DFT results

Formula  Symmetry  lab value  Functional  Average volume per atom [A^3/atom]
rhombohedral zinc silicon nitride (ZnSiN2)  R3m  -  SevenNet-0 (machine-learned potential)  10.8
hexagonal AlInTe2  P-6m2  -  PBE+D3(BJ)  32.6
Ba4SeS3  Pm-3m  -  PBE  34.1
orthorhombic Fe2Pd3Pt3  Fmm2  -  SevenNet-l3i5 (machine-learned potential)  14.7
beta-Ag2Te  P21/c  volume = 22.56 Å³/atom (297 K, diffraction)  PET-MAD-S 1.6 (machine-learned potential)  23.1
tetragonal AuMn2Ni  P4/mmm  -  PET-OMat-S (machine-learned potential)  14.3
trigonal AlGaSb2  P3m1  -  PBE  30.1
tetragonal C2GeSi3  I-4m2  -  PET-OMat-S (machine-learned potential)  13.4
ZnO  P42/mnm  ZnO (P63mc): volume = 11.80 Å³/atom (diffraction)  rigid-ion Morse (force field)  12.1
hexagonal indium monosulfide (InS)  P6_3/mmc  InS (Pnnm): volume = 23.29 Å³/atom (diffraction)  rev-vdW-DF2  26.8
beta-NOTa  P2_1/c  volume = 10.66 Å³/atom (diffraction)  PBE  10.8
tetragonal BaCaHfO6Ti  I-4  -  LDA  12.4
ScSbSeTe2  R3m  -  vdW-DF-C09  28.6
Ga4SbP3  P-43m  -  PBE  23.0
cubic rubidium hexaiodostannate  -  volume = 43.36 Å³/atom (diffraction)  MACE-MPA-0 (machine-learned potential)  46.3
cubic AgAlRhRu  F-43m  -  PET-OMat-S (machine-learned potential)  14.8
orthorhombic chromium(III) oxychloride (CrOCl)  Pmmn  -  rev-vdW-DF2  15.8
orthorhombic GePt2Si  Pmn2_1  -  PET-OMAD-S (machine-learned potential)  15.5
trigonal C2Cs2Pd  P-3m1  volume = 29.02 Å³/atom (diffraction)  PET-MAD-S 1.6 (machine-learned potential)  29.4
monoclinic hafnium titanate (HfTiO4)  Pc  -  PBE  11.0
zinc-blende GeSi  -  -  PBEsol  21.2
WZ aluminum arsenide  -  AlAs (F-43m): volume = 22.67 Å³/atom (diffraction)  GFN1-xTB (tight binding)  21.7
monoclinic ReS4W  Cm  -  optB88-vdW  18.3
orthorhombic CHf4N  Cmmm  -  PBE  15.9
trigonal AsGa2Sb  P3m1  -  PET-MAD-S 1.6 (machine-learned potential)  25.9
spinel zinc orthostannate  Fd-3m  -  PBE  12.1
orthorhombic NiPt4Y  Cmmm  -  LDA  16.4
hexagonal N2TaW  P-6m2  -  PET-OMAD-S (machine-learned potential)  10.4
trirutile magnesium tantalate  -  volume = 11.38 Å³/atom (diffraction)  MACE-MPA-0 (machine-learned potential)  11.8
monoclinic AgAsHgS3  Cc  volume = 21.86 Å³/atom (diffraction)  optB88-vdW  23.0
hexagonal Ge3N8Si3  P-6  -  PET-MAD-S 1.6 (machine-learned potential)  11.3
monoclinic MoNbS3  P2_1/m  -  PBE  17.3